Computed values

Formula, Symmetry, Functional, Result, lab value
RbAlS2, "I-42d, #122", HSE06, computed min. direct gap 4.84 eV, -
beryllium silicon nitride (BeSiN2), "P3m1, #156", HSE06, computed min. direct gap 5.37 eV, -
TlAs, "P212121, #19", HSE06, computed min. direct gap 0.53 eV, -
Ba2CuReO6, R3m, r2SCAN, computed min. direct gap 0.65 eV, -
β-gallium monosulfide, -, HSE06, computed min. direct gap 2.86 eV, smallest direct gap 3.05 eV
Cs3AuSn2Sb2, "Cmm2, #35", HSE06, computed min. direct gap 1.67 eV, -
Pb2PtI6, C2/m, HSE06, computed min. direct gap 1.97 eV, -
tetraphosphorus pentasulfide (P4S5), "P21, #4", HSE06, computed min. direct gap 3.29 eV, -
Cs2LiYBi2, "Pmc21, #26", HSE06, computed min. direct gap 1.44 eV, -
ZnAlAsTe, Pmn21, r2SCANh, computed min. direct gap 2.35 eV; energy relative to competing phases 36 meV/atom, -
BaAlSiH, "P3m1, #156", HSE06, computed min. direct gap 1.66 eV; density 3.83 g/cm3; energy relative to competing phases -72 meV/atom, -
CsBeSbSe3, "Cmc21, #36", HSE06, computed min. direct gap 1.38 eV, -
Pb3HgBr6, P21/m, HSE06, computed min. direct gap 3.06 eV, -
K4W2O6S2·3H2O, "C2/c, #15", r2SCAN+rVV10, computed min. direct gap 4.25 eV, -
La2LuMnO6, P21/c, PBE, computed min. direct gap 0.76 eV, -
FeVF6, "R-3, #148", HSE06, computed min. direct gap 2.72 eV; density 3.41 g/cm3, -